Computed values

compound	symmetry	system	functional	remark	result	experimental value
BiScSTe2	-	2D sheet, in-plane strain: +1%, biaxial	MACE-MPA-0 (machine-learned potential)	-	strain-induced change in total energy 1.336 meV/atom; average in-plane stress (tensile positive) 0.709 N/m	-
ordered Ta0.5Nb0.5As0.5P0.5	Imm2	+1.5% uniaxial strain parallel to [100]	DFT-PBEsol	doubtful: the k-mesh, or the interpolation on it, may be too coarse	mean density of states in a window of roughly ±0.2 eV centred on E_F 0.159 states/eV per atom; mean Fermi speed 3.140 10⁵ m/s	-
MgCrO4	Cmcm	-	DFT-PBEsol	-	maximum first-shell bond length around magnesium 2.099 Å	-
3R-TaS2	-	-	PBE+D3(BJ)	-	mass density 7.247 g/cm^3; mean nearest-neighbour distance 2.466 Å; cell length a 3.300 Å; c-axis lattice parameter 17.86 Å; mean Ta-site bond distance (CN = 6) 2.467 Å	a = 3.32, c = 17.94 Å (3-layer polytype, powder X-ray diffraction); TaS2 (phase not stated): density = 6.9 g/cm³